{"formula": "cubic NiPt3Si8", "sg": "Pm-3m, no. 221", "xc": "DFT-PBEsol", "cell volume per atom [Å^3/atom]": 15.3}
{"formula": "orthorhombic carbon diselenide (CSe2)", "sg": "Pnma, no. 62", "xc": "HSE06+D3", "cell volume per atom [Å^3/atom]": 33.3}
{"formula": "rhombohedral InSbSeTe2", "sg": "R-3m, no. 166", "case": "R-3m-type order, 0% pairs of dissimilar atoms", "xc": "rev-vdW-DF2", "cell volume per atom [Å^3/atom]": 29.8}
{"formula": "cubic Cr6RuPd", "sg": "Pm-3, no. 200", "xc": "MACE-MPA-0 (machine-learned potential)", "cell volume per atom [Å^3/atom]": 12.4}
{"formula": "Mn3Fe3Co2Ni2", "sg": "P4mm", "case": "-2.25% biaxial strain in the (001) plane", "xc": "DFT-PBEsol", "remark": "doubtful", "cell volume per atom [Å^3/atom]": 10.1}
{"formula": "tetragonal Sr3Ga2O6", "sg": "I4/mmm, no. 139", "xc": "TM", "cell volume per atom [Å^3/atom]": 13.7}
{"formula": "LaPb", "sg": "Pm-3m", "xc": "BEEF-vdW", "cell volume per atom [Å^3/atom]": 33.4}
{"formula": "monoclinic TiPtO4", "sg": "P2/m, no. 10", "xc": "SCAN+rVV10", "cell volume per atom [Å^3/atom]": 10.6}
{"formula": "monoclinic Sc3InGa2Al4P10", "sg": "C2, no. 5", "xc": "DFT-r2SCAN", "cell volume per atom [Å^3/atom]": 22.5}
{"formula": "tetragonal RbAlHf2O6", "sg": "P4/mmm, no. 123", "xc": "DFT-PBEsol", "cell volume per atom [Å^3/atom]": 14.1}
{"formula": "rhombohedral H4GeNCl3", "sg": "R3, no. 146", "xc": "r2SCAN+rVV10", "cell volume per atom [Å^3/atom]": 17.2}
{"formula": "orthorhombic CoReS4", "sg": "Cmmm, no. 65", "xc": "DFT-PBEsol", "cell volume per atom [Å^3/atom]": 16.2}
{"formula": "tetragonal Pt4CoAl5", "sg": "P4/mmm, no. 123", "xc": "DFT-PBEsol", "cell volume per atom [Å^3/atom]": 13.8}
{"formula": "tetragonal LaRuGe", "sg": "P4/nmm, no. 129", "xc": "DFT-PBEsol", "cell volume per atom [Å^3/atom]": 21.4}
{"formula": "alpha2-trititanium aluminide", "xc": "r2SCAN+D3(BJ)-ATM", "cell volume per atom [Å^3/atom]": 16.3, "experimental value": "volume 16.72 Å³/atom (300 K, diffraction)"}
{"formula": "trigonal In5GaP3Sb3", "sg": "P3m1, no. 156", "xc": "AM05", "cell volume per atom [Å^3/atom]": 29.1}
{"formula": "AgCu2GaTe4", "sg": "I-42m", "case": "-1% biaxial strain in the (001) plane", "xc": "DFT-r2SCAN", "cell volume per atom [Å^3/atom]": 27.4}
{"formula": "InNbO4", "sg": "P-1", "xc": "DFT-PBEsol", "cell volume per atom [Å^3/atom]": 11.5, "experimental value": "InNbO4 (P2/c): volume 11.96 Å³/atom (diffraction)"}
{"formula": "tetragonal Ga2Al2NAs3", "sg": "P-4m2, no. 115", "xc": "DFT-PBEsol", "cell volume per atom [Å^3/atom]": 19.5}
{"formula": "Ti3Co5Al4", "sg": "Pmm2", "xc": "DFT-PBEsol", "cell volume per atom [Å^3/atom]": 12.7}
{"formula": "monoclinic Ca5MgTe5S", "sg": "Cm, no. 8", "xc": "DFT-r2SCAN", "cell volume per atom [Å^3/atom]": 30.1}
{"formula": "TiCuGa2", "sg": "Cmcm", "xc": "PET-MAD-S 1.6 (machine-learned potential)", "cell volume per atom [Å^3/atom]": 14.7}
{"formula": "cubic Pd6Ag2B", "sg": "Fm-3m, no. 225", "xc": "DFT-PBEsol", "cell volume per atom [Å^3/atom]": 14.3}
{"formula": "BaPbAu2As2", "sg": "P-3m1", "xc": "DFT-r2SCAN", "cell volume per atom [Å^3/atom]": 25.5}
{"formula": "tetragonal RuFe2ZnC", "sg": "P4/mmm, no. 123", "xc": "MACE-MPA-0 (machine-learned potential)", "cell volume per atom [Å^3/atom]": 11.7}
{"formula": "hexagonal Ni2Cu2InBi", "sg": "P-6m2, no. 187", "xc": "DFT-PBEsol", "cell volume per atom [Å^3/atom]": 14.9}
{"formula": "tetragonal Rb2CaMgSb2", "sg": "P-4m2, no. 115", "case": "-0.5% strain applied along the [001] axis", "xc": "SCAN0", "cell volume per atom [Å^3/atom]": 36.9}
{"formula": "triclinic C17H15AsO4", "sg": "P1, no. 1", "xc": "r2SCAN+D3(BJ)", "cell volume per atom [Å^3/atom]": 9.4}
{"formula": "C14H10Ga2Cl4O4", "sg": "P-1", "xc": "vdW-DF3-opt2", "cell volume per atom [Å^3/atom]": 12.8}
{"formula": "tetragonal Li2SnGeSe4", "sg": "I-42m, no. 121", "xc": "DFT-PBEsol", "cell volume per atom [Å^3/atom]": 22.7}
{"formula": "Pd2AgSb", "sg": "P4/mmm", "xc": "DFT-PBEsol", "cell volume per atom [Å^3/atom]": 16.7}
{"formula": "tetragonal KNi2S2", "sg": "I4/mmm, no. 139", "xc": "vdW-DF-cx", "cell volume per atom [Å^3/atom]": 17.3, "experimental value": "volume 18.44 Å³/atom (diffraction)"}